| Formula | Space group | Case | experimental value | Functional | Result |
|---|---|---|---|---|---|
| Hf2ReCo(331) | No. 225 | - | - | DFT (r2SCAN) | work function 4.07 eV |
| MgAl2Se4 | R-3m | - | - | hybrid DFT (HSE06) | calculated band gap 2.09 eV |
| GdIn6GaSe20(20-1) | No. 3 | - | - | r²SCAN+rVV10 | ionization potential 5.49 eV |
| Cs2NaTaTe4 | No. 134 | - | - | r²SCAN+rVV10 | net moment 0.00 μB per atom |
| Zr5Ga4Si | No. 63 | - | - | DFT (r2SCAN) | bulk modulus 127 GPa |
| Pb4ScNb3O13 | No. 160 | - | - | hybrid DFT (HSE06) | calculated band gap 2.74 eV |
| hexagonal GaTe | - | - | GaTe (C2/m): volume = 29.94 Å³/atom (diffraction) | r²SCAN+rVV10 | volume 30.4 Å³ per atom |
| CuPO3 | No. 82 | - | - | hybrid DFT (HSE06) | energy of formation -1.71 eV per atom |
| Nd6U12Pt23 | No. 147 | - | - | DFT (r2SCAN) | density 15.18 g/cm³; energy above competing phases 35 meV/atom; states at Fermi level 1.17 per eV per atom |
| LiMgAs | F-43m | (110) surface | - | r²SCAN+rVV10 | ionization potential 4.76 eV |
| CrPt2 | No. 139 | - | - | DFT (r2SCAN) | net moment 0.00 μB per atom |
| In8AsP7 | Pm | bands: hse06, direction: fastest, kelvin: 300, field: 100, length: 50 | - | ensemble Monte Carlo (on r²SCAN's valleys corrected by HSE06) | maximum drift velocity of electrons 2.50 10⁷ cm/s; field at which electrons reach 90% of their maximum velocity 7.4 kV/cm; field at the electrons' peak velocity 10 kV/cm; fall of the electrons' velocity between the field of its maximum and twice that field 36 %; drift velocity of electrons at 100 kV/cm 0.59 10⁷ cm/s; mean energy of electrons at 100 kV/cm 0.772 eV |
| AlPaCl8 | No. 82 | - | - | hybrid DFT (HSE06) | calculated band gap 3.97 eV |
| CuZn2AlS4 | No. 121 | P on the S site | - | r²SCAN, against HSE06's band edges | dopant acceptor level above the valence-band top 1.17 eV; defect's deepest level, from the nearer band edge 1.17 eV |
| LiCa6Co(SeO3)8 | No. 82 | gap: HSE06, wavelength: 589, thickness: 500 | - | an independent-particle absorption spectrum (r²SCAN+U, shifted to HSE06's gap) | calculated height of the onset of absorption above the band gap 0.28 eV; refractive index at 589 nm 1.81; birefringence at 589 nm 0.051 |
| TlInS2 | No. 19 | - | TlInS2 (layered, C2/c): smallest direct gap = 2.58 eV (10 K, absorption and reflection spectroscopy) | evGW0 from r²SCAN | least direct gap by evGW0 3.21 eV |